Simulation summary

IrLa2MgO6, (010) surface slab, about 8 Å thick, with selenium in place of the outermost oxygen; HSE06; calculated band gap 0.00 eV
ZnMgSr in P4/nmm, no. 129, (001) slab, 8.0-Å-thick slab; HSE06; calculated band gap 0.00 eV
Co4RhTi5 in P4/mmm, no. 123, (101) slab, 11.5-Å-thick slab; PBEsol; calculated band gap 0.00 eV
YSiO in R-3m, no. 166, (11-20) slab, 5.6-Å-thick slab; HSE06; calculated band gap 0.19 eV
HgCd3S2Se2 in R3m, no. 160, (11-20) slab, 4.2-Å-thick slab; HSE06; calculated band gap 2.61 eV
IrY3O in Cmcm, no. 63, (100) slab, 3.7-Å-thick slab; HSE06; calculated band gap 0.00 eV
LaOH in F-43m, no. 216, (110) slab, 11.9-Å-thick slab; HSE12s; calculated band gap 4.24 eV
La2Rh in R-3m; HSE06; calculated band gap 0.00 eV
Ta3W, (110) film, about 9 Å thick, with Re for the outermost W; HISS; calculated band gap 0.00 eV
SnLaO in P4/nmm, no. 129, (100) slab, 8.1-Å-thick slab; HSE06; calculated band gap 0.00 eV
TaCoGe in P-43m; HSE06; calculated band gap 0.00 eV
NiPtFe2Mn2 in Amm2, no. 38; HSE06; calculated band gap 0.00 eV
CuY2As2 in P6_3/mmc, no. 194, (11-20) slab, 4.1-Å-thick slab; LDA; calculated band gap 0.00 eV
NbCaB4, (11-20) surface slab, around 8 Å in thickness; HSE06; calculated band gap 0.00 eV
SrTe in P63/mmc; mBJ; calculated band gap 2.53 eV; vs lab value: SrTe (Fm-3m): smallest direct gap = 3.6 eV (optical spectroscopy)
RuRb2I6 in Fm-3m, no. 225, (111) slab, 19.1-Å-thick slab; HSE06; calculated band gap 1.05 eV
InScCs2O4 in P2/m, no. 10; HSE06; calculated band gap 3.96 eV
Mg4Pd5Cu in P4/mmm; HSE12; calculated band gap 0.00 eV
Ni7Co4Fe in P-1, no. 2, (001) slab, 12.0-Å-thick slab; r2SCAN; calculated band gap 0.00 eV
SrRuIrSi2 in I-4m2; HSE06; calculated band gap 0.00 eV
Cs2HgClBr3 in Immm; HISS+SOC; calculated band gap 2.70 eV
AlGaBa in P4/nmm, no. 129, (100) slab, 4.4-Å-thick slab; PBEsol (remark: doubtful: the gap is so narrow that the bands may be crossed or inverted); calculated band gap 0.14 eV
Cu4ScLa in P6/mmm, no. 191, (10-10) slab, 14.6-Å-thick slab; HISS; calculated band gap 0.00 eV
Rh5Ta4 in I4/mmm, no. 139, (100) slab, 8.4-Å-thick slab; PBEsol; calculated band gap 0.00 eV
P2WO8 in P-3m1, no. 164, isolated sheet, layer count 1; HSE06; calculated band gap 2.90 eV
RhPt in I41/amd, (110) surface, 8.2 Å film; HSE12s; calculated band gap 0.00 eV
PtLa6Se5 in C2/m, no. 12, (010) slab, 19.1-Å-thick slab; HSE06; calculated band gap 0.00 eV
NaHS in Pmc21; HSE06; calculated band gap 4.23 eV
Ca2Ge3O8 in C2/m, no. 12, (110) slab, 10.3-Å-thick slab; HISS; calculated band gap 5.78 eV
PdYMg, (001) surface slab, thickness t ≈ 13 Å (ordered-cell indices), La substitution at the outermost Y sites; r2SCAN; calculated band gap 0.00 eV
Zn5S2SeTe2 in I-4m2, (100) surface, 4.0 Å film; HSE06; calculated band gap 2.63 eV
NbRh in P4/mmm; r2SCAN; calculated band gap 0.00 eV; vs lab value: band gap = 0 eV (L1_0, a metal, no gap)